First-principles data

AgIO3 (Pca21) | r2SCAN+D4 | theoretical smallest direct band-gap energy E_g,dir: 2.75 eV; vs experiment: band gap 3.4 eV (approximate value)
LuMnO3 (P63cm) | r2SCAN+D3 | net magnetization: 0.27 μB/atom
CaTi2O4-type Cr2MgO4 | optB86b-vdW | E_f: -2.31 eV/atom; vs experiment: Cr2MgO4 (Fd-3m): formation enthalpy -1784 kJ/mol (298.15 K, assessed experimental thermochemistry)
EuKSiS4 (P21) | LAK | theoretical energy gap: 0.10 eV; vs experiment: band gap 1.72 eV
VAlTe2O8 (P21/c) | vdW-DF2 | E_f: -2.05 eV/atom
TbN (Fm-3m) | HSE06+D3 | c33: 390 GPa | c44: 132 GPa | c66: 132 GPa
A15 Nb3Sn (Pm-3n) | LAK | a-axis length: 5.384 angstrom; vs experiment: a = 5.28 Å (A15, 1.7 um layers in multifilamentary Cu-Sn composite wire)
CuSiO3·H2O dioptase | revPBE+D3 | bulk modulus B: 87 GPa
CsCl-type CsAu (Pm-3m) | rVV10 | theoretical smallest direct band-gap energy E_g,dir: 1.51 eV
monoclinic Ti2La2O7 | RPBE | static ε_r: 56.7; vs experiment: static permittivity 60 (perovskite layer, ceramic)
IrNa2O3 (C2/m) | r2SCANh | average volume per atom: 11.1 Å³/atom
α-Bi2O3 (P21/c) | MS2 | average volume per atom: 16.3 Å³/atom; vs experiment: volume 16.51 Å³/atom (diffraction)
CoLuC2 (Amm2) | r2SCAN+D4 | net magnetization: 0.00 μB/atom
MgNaF3 (Pnma) | MS2 | average volume per atom: 11.1 Å³/atom; vs experiment: volume 11.27 Å³/atom (275 K, diffraction)
SnCdNa2S4 (C2), at the r2SCAN+rVV10 geometry | r2SCAN0 | theoretical smallest direct band-gap energy E_g,dir: 3.92 eV
zircon-type VLuO4 (I41/amd) | rev-vdW-DF2 | E_f: -3.14 eV/atom
wittichenite (Cu3BiS3) | OFR2 | a-axis length: 6.599 angstrom | b lattice parameter: 7.446 angstrom | c-axis length: 10.528 angstrom; vs experiment: a = 6.706 Å (300 K, powder XRD, on the paper's own axes)
CaO2H2 (P-3m1) | r2SCAN meta-GGA | highest zone-center phonon frequency with LO-TO splitting: 3816 cm⁻¹
RbSc(SeO3)2 (P63mc) | HSE06 hybrid DFT | theoretical energy gap: 6.01 eV; vs experiment: optical gap 4.9 eV (298 K, UV-vis diffuse reflectance)
Bi4Si3O12 (I-43d) | BLYP | c33: 108 GPa | c44: 44.5 GPa | c66: 44.5 GPa
bixbyite Dy2O3, based on the r2SCAN crystal structure | DD-RSH-CAM (remark: 4f levels left out) | theoretical smallest direct band-gap energy E_g,dir: 6.92 eV; vs experiment: band gap 4.9 eV
rhombohedral TiF3 | PET-OMat (a learned potential that was trained on PBE), at its own relaxed structure and not DFT's (remark: in space group Pm-3m) | average volume per atom: 15.4 Å³/atom; vs experiment: volume 14.53 Å³/atom (diffraction)
In2HgS4 (Fd-3m) | PBE0 | theoretical smallest direct band-gap energy E_g,dir: 2.37 eV; vs experiment: smallest direct gap 1.75 eV (optical reflection)
GaN | PET-MAD, Reuss's bound at 300 K, on a structure that the potential relaxed and DFT didn't | bulk modulus B: 183 GPa; vs experiment: bulk modulus 188 GPa (hexagonal)